DFT results

At the HSE level, Li4Sc3NpSe8 (R-3m) shows a calculated band gap of 1.44 eV. According to HSE, Magnéli phase Ti7O13 has a calculated band gap of 1.19 eV. According to r²SCAN, ScCo3Zn9 (C2/m, monoclinic) has a calculated band gap of 0.00 eV. According to HSE, NpOF3 (C2/m, monoclinic) has a calculated band gap of 3.66 eV. At the r²SCAN level, BaZn2As2 (P-3m1, trigonal) shows a calculated band gap of 0.54 eV. Experimentally, BaZn2As2 (tetragonal ThCr2Si2-type (beta), I4/mmm) has a band gap of 0.23 eV (ceramic, four-probe dc conductivity). At the HSE level, Rb3Ce2PaS6 (C2/m, monoclinic) shows a calculated band gap of 0.00 eV. According to HSE, Rb3FeBr5 (Ibam) has a calculated band gap of 3.58 eV. At the r²SCAN level, Ba6Sn2F (P21/c, monoclinic) shows a calculated band gap of 0.00 eV. According to HSE, C6H3ClN2O5 (P21, monoclinic) has a calculated band gap of 2.58 eV. According to GW (G0W0@r2SCAN), Rb2SeCl6 (Fm-3m, cubic) has a calculated band gap of 4.20 eV. At the HSE level, Bi7Ru3O18 (Cm, monoclinic) shows a calculated band gap of 1.26 eV. At the HSE level, Mg(ClO3)2·2H2O (P21/c, monoclinic) shows a calculated band gap of 7.26 eV. At the HSE level, C28H20N2 (P-1, triclinic) shows a calculated band gap of 2.24 eV. According to r²SCAN, HgIr(PO4)2 (C2/m, monoclinic) has a calculated band gap of 0.00 eV. According to HSE, V2O2(CN2) (P-3m1, trigonal) has a calculated band gap of 2.83 eV. According to r²SCAN, RhPtSb (F-43m, cubic) has a calculated band gap of 0.00 eV. At the HSE level, Ba2TiSnO6 (Fm-3m, cubic) shows a calculated band gap of 4.48 eV. According to r²SCAN, Mg8PdGa2 (C2/m, monoclinic) has a calculated band gap of 0.00 eV. According to HSE, RbCuCdO2 (P2/c) has a calculated band gap of 2.76 eV. At the HSE level, KScSe4 (P4/nbm, tetragonal) shows a calculated band gap of 0.91 eV. At the HSE level, Ba2CrTaS6 (R-3m, rhombohedral) shows a calculated band gap of 1.35 eV. According to HSE, Ti3TeO8 (P1) has a calculated band gap of 4.74 eV. According to HSE, AcSb5O12 (R-3m, rhombohedral) has a calculated band gap of 4.67 eV. According to HSE, ErWB4 (Pbam) (remark: 4f levels left out) has a calculated band gap of 0.42 eV.